Computed values

LaNaSeTe (space group R-3m)
functional: HSE06
calculated E_g: 2.93 eV

Cu₃Al₃SeS₅ (space group P31m, trigonal)
functional: PBEsol
calculated E_g: 0.00 eV

AgAl7 (space group C2/m)
functional: HSE06
calculated E_g: 0.00 eV

CsIrTe₂ (space group P6₃/mmc, hexagonal)
functional: B3LYP
calculated E_g: 1.88 eV

BiSeI (space group Cmc2₁, orthorhombic)
functional: LDA
calculated E_g: 1.37 eV
expt.: BiSeI (Pnma): optical gap 1.3 eV (light polarised E parallel to c)

YNbSe₄ (space group C2/c, monoclinic)
functional: TPSS
calculated E_g: 0.00 eV

CuAgCoBr₄ (space group I4̄, tetragonal)
functional: PBEsol
calculated E_g: 0.48 eV

Na2GaAlO4 (space group I-4)
functional: HSE06
calculated E_g: 5.28 eV

Pb₃SeTe₂ (space group Immm, orthorhombic)
functional: optB88-vdW
calculated E_g: 0.72 eV

InAl₅As₃P₃ (space group P3m1, trigonal), -2% biaxial strain in the (0001) plane
functional: HSE06
calculated E_g: 0.99 eV

BaY₂Se₃ (space group P3̄m1, trigonal), on the lattice of BaLa2Se3
functional: PBEsol+SOC
calculated E_g: 0.00 eV

β-cristobalite SiO2 (space group I-42d), +3% biaxial strain in the (110) plane
functional: HSE06
calculated E_g: 7.31 eV
expt.: unstrained SiO2 (phase not stated): band gap 9.0 eV (indirect)

zinc-blende AlAs (space group F-43m), +1.2% shear strain between [001] and [110]
functional: DSH
calculated E_g: 2.18 eV
expt.: unstrained AlAs (F-43m): band gap 2.16 eV (298 K)

IrCuSn₄ (space group P4/mmm, tetragonal)
functional: MS-B86bl
calculated E_g: 0.00 eV

chalcopyrite CuAlTe₂
functional: LDA
calculated E_g: 0.94 eV
expt.: band gap 2.06 eV (chalcopyrite, 300 K)

HfSTe (space group C2/m, monoclinic)
functional: HSE06
calculated E_g: 0.00 eV

RbSnH (space group Ama2), on the lattice of KSnH
functional: PBEsol
calculated E_g: 0.53 eV

Ca₄CdCuO₆ (space group C2/m, monoclinic)
functional: HSE03
calculated E_g: 2.35 eV

rhombohedral perovskite CsGeI₃
functional: r2SCAN
calculated E_g: 1.07 eV
expt.: band gap 1.6 eV

C₂F₄ (space group P2₁/c, monoclinic)
functional: DSH
calculated E_g: 9.92 eV

A15 V₃Ge, +3.6% shear strain between [001] and [110]
functional: HSE06
calculated E_g: 0.00 eV
expt.: unstrained V3Ge (Pm-3n): band gap 0 eV (a metal, no gap)

Ag₄Sn₂Se₃STe₂ (space group P1, triclinic)
functional: r2SCANh
calculated E_g: 0.94 eV

Cd₂PbZnSe₄ (space group I4̄2m, tetragonal)
functional: HSE06
calculated E_g: 1.63 eV

Mg₂CdSe₂Te (space group Cmc2₁, orthorhombic), -2% uniaxial strain along [100]
functional: HSE06
calculated E_g: 2.72 eV